With DFT-HSE06, we obtain for Bi4SnTe4 in P-3m1, No. 164 a theoretical band gap of 0.00 eV. With DFT-PBE, we obtain for delafossite AgFeO2 in R-3m a theoretical band gap of 0.22 eV. Experiment gives AgFeO2 (R-3m) an optical gap of 1.82 eV (3-layer polytype, powder, diffuse reflectance). Calculations on Pa5Bi3 in P63/mcm, No. 193 with r²SCAN+rVV10 yield a theoretical band gap of 0.00 eV. Calculations on BeSiC in Cmcm with DFT-r2SCAN yield a theoretical band gap of 0.00 eV.